In the lab, unstrained ScCuO2 (3-layer polytype, R-3m) shows an optical gap of 3.88 eV (powder, UV-vis absorption spectra). GLLB-SC predicts that 2H-ScCuO₂ (+0.75% uniaxial deformation along [0001]) has a calculated minimum direct band gap of 4.629 eV. r2SCAN gives AlIn₂Sb₃ (space group Imm2) a V/N of 27 Å^3/atom. HSE06+D3(BJ) gives TaHf₂S₂Se₄ (space group Cm) a V/N of 22 Å^3/atom. PBEsol predicts that PuSi₃ (space group Pm3̄m) (remark: not the ground state) has a bulk elastic modulus of 111 GPa. As measured, unstrained Ca2SnO4 (Pbam) has a volume of 13.02 Å³/atom (diffraction). r2SCAN gives Ca₂SnO₄ (space group Pbam) (under biaxial strain of -1.5% in the (010) plane) a V/N of 13 Å^3/atom. HSE06+D3(BJ) gives a sheet of SnGeBi4Se8 (remark: doubtful) a valence band maximum below the vacuum level of 6.0 eV. SCAN+rVV10 predicts that XeC₂O₄F₂ (space group C2/m) has an E_f of -1.1 eV/atom. PBEsol predicts that Ba₂MgSeO₆ (space group Fm3̄m) has an E_f of -2.2 eV/atom.